BaLaZn<sub>2</sub>Si<sub>2</sub> (barium lanthanum zinc silicide) in P-3m1, (0001) in-plane biaxial strain of -1%; SevenNet-l3i5 (machine-learned potential); volume per atom 24.4 A^3/atom
Hf<sub>2</sub>ZrAu<sub>3</sub>Ag<sub>3</sub>Zn<sub>3</sub> in Imm2; optPBE-vdW; volume per atom 18.0 A^3/atom
Sn2ZnN in C2/m; hybrid DFT (HSE06); volume per atom 18.2 A^3/atom
Sr<sub>2</sub>RuGaO<sub>6</sub> (strontium ruthenium gallium oxide) in Fm-3m; SCAN+rVV10 (remark: not the ground state); volume per atom 11.8 A^3/atom
YAlF<sub>6</sub> (yttrium aluminum fluoride) in Fm-3m, (001) in-plane biaxial strain of +3%; mBEEF; volume per atom 16.5 A^3/atom
ordered Sc<sub>0.5</sub>In<sub>0.5</sub>N in P-4m2, [001] axis strained uniaxially by +0.75%; SevenNet-l3i5 (machine-learned potential); volume per atom 15.3 A^3/atom
TaTi3Mo4 in Pmm2; hybrid DFT (HSE06); volume per atom 16.3 A^3/atom
Ru-Pt-Rh-Al compound RuPt<sub>2</sub>RhAl<sub>2</sub> in P-4m2; optB86b-vdW; volume per atom 16.9 A^3/atom
Ru in R-3m; TPSS; volume per atom 13.6 A^3/atom; vs experiment: Ru (P63/mmc): volume 13.57 Å³/atom (diffraction)
BiSbSSe<sub>2</sub> in P3m1; PET-OMAD-S+D3(BJ) (machine-learned potential); volume per atom 25.2 A^3/atom
Sc-Co-Ni-Zn compound Sc<sub>6</sub>CoNi<sub>3</sub>Zn<sub>2</sub> in I4mm; PET-OMat-S (machine-learned potential); volume per atom 16.7 A^3/atom
LN-type ZnSnO<sub>3</sub>, [1-100] axis strained uniaxially by +4.5%; DFT (r2SCAN); volume per atom 11.4 A^3/atom
Ca-Sn compound CaSn<sub>4</sub> in I4/mmm; DFT-PBEsol; volume per atom 29.6 A^3/atom
zircon LuVO<sub>4</sub>, (001) in-plane biaxial strain of +0.8%; SevenNet-0+D3(BJ) (machine-learned potential); volume per atom 13.0 A^3/atom; vs experiment: unstrained LuVO4 (I41/amd): volume 12.80 Å³/atom (298 K, diffraction)
SnCl<sub>4</sub> (tin chloride) in P-43m; rev-vdW-DF2 (remark: doubtful: two programs disagree under rev-vdW-DF2); volume per atom 29.9 A^3/atom
Zr2AgCu in P4mm; EAM (force field); volume per atom 18.6 A^3/atom
ordered Ba<sub>0.5</sub>Ca<sub>0.5</sub>Ag<sub>2</sub>Sn<sub>2</sub> in Cmmm; vdW-DF2; volume per atom 29.5 A^3/atom
NaAgAl<sub>2</sub>S<sub>2</sub>Te<sub>2</sub> in C2; DFT (LDA); volume per atom 24.7 A^3/atom
Zr<sub>3</sub>CN<sub>2</sub> in P-3m1; DFT (r2SCAN); volume per atom 12.4 A^3/atom
LaNiCuGa in R3m, -3% uniaxial strain along [1-100]; hybrid DFT (HSE06); volume per atom 18.9 A^3/atom
Ru-Rh compound RuRh<sub>2</sub> in Immm; MACE-MPA-0 (machine-learned potential); volume per atom 14.1 A^3/atom
HfSnPtSe6 in R3, -2.4% biaxial strain in the (0001) plane; HSE06+D3(BJ); volume per atom 22.6 A^3/atom
GeC2N2S2 in P-1; rVV10; volume per atom 19.0 A^3/atom
Li<sub>4</sub>PoTe in P4/mmm; vdW-DF-cx; volume per atom 24.7 A^3/atom
BaCuGaSn2 in I4mm; DFT-PBEsol; volume per atom 23.9 A^3/atom
Cu-Y-Sn compound CuYSn in P6<sub>3</sub>mc; DFT-PBEsol; volume per atom 20.8 A^3/atom
ReB3 in R-3m; DFT (r2SCAN); volume per atom 9.1 A^3/atom
ordered Sc<sub>3</sub>Al<sub>0.5</sub>Ga<sub>0.5</sub>Si<sub>2</sub> in C2/m, (001) in-plane biaxial strain of -0.8%; DFT (r2SCAN); volume per atom 18.4 A^3/atom
Cu<sub>3</sub>Al<sub>3</sub>SeS<sub>5</sub> in P31m; B3LYP+SOC; volume per atom 20.2 A^3/atom
Zn<sub>3</sub>S<sub>2</sub>Se in P3m1; PET-OMAD-S+D3(BJ) (machine-learned potential); volume per atom 19.6 A^3/atom
K<sub>2</sub>MgGeSe<sub>2</sub>S<sub>2</sub> in C2; rev-vdW-DF2; volume per atom 25.2 A^3/atom
Co<sub>2</sub>AlSi (cobalt aluminum silicide) in Fm-3m, (110) in-plane biaxial strain of -0.8%; DFT (r2SCAN); volume per atom 10.7 A^3/atom